DFT results

crystal & symmetry & case & functional & remark & result & experiment \\
\hline
Sc5In2N7 (scandium indium nitride) & No. 12 & - & GGA-PBEsol & - & E_form -1.4 eV per atom & - \\
TiO2 (titanium oxide) & No. 154 & (0001) plane strained biaxially by +0.8% & r²SCAN & - & E_strain 0.548 meV/atom; average in-plane stress (tensile positive) 0.564 GPa & - \\
NbAs (niobium arsenide) & No. 109 & - & GGA-PBE & without LO-TO splitting & highest Γ-point phonon frequency 258 cm^-1 & highest zone-centre phonon 268 cm⁻¹ (at room temperature, by Raman spectroscopy, on a single crystal) \\
TiVP2 (titanium vanadium phosphide) & No. 44 & biaxially strained by +2.4% in the (010) plane, cell otherwise fixed & GGA-PBEsol & doubtful: the smearing may have much effect on the result & net magnetic moment μ 0.0 μB/atom & - \\
Sn2GeZnO4 & - & 2D sheet & GGA-PBEsol & doubtful & valence band maximum below the vacuum level 4.9 eV & - \\
ordered Sc0.5In0.5N & No. 12 & (001) plane strained biaxially by -1% & GGA-PBEsol & - & harmonic mean of the directional hole effective masses 0.538 mₑ; E_strain 2.984 meV/atom; average in-plane stress (tensile positive) -3.897 GPa & - \\
L10 NiCo & No. 123 & - & rev-vdW-DF2 & without LO-TO splitting & highest Γ-point phonon frequency 272 cm^-1 & - \\
Cr5NiTe6 (chromium nickel telluride) & No. 164 & - & WC & - & net magnetic moment μ 1.5 μB/atom & - \\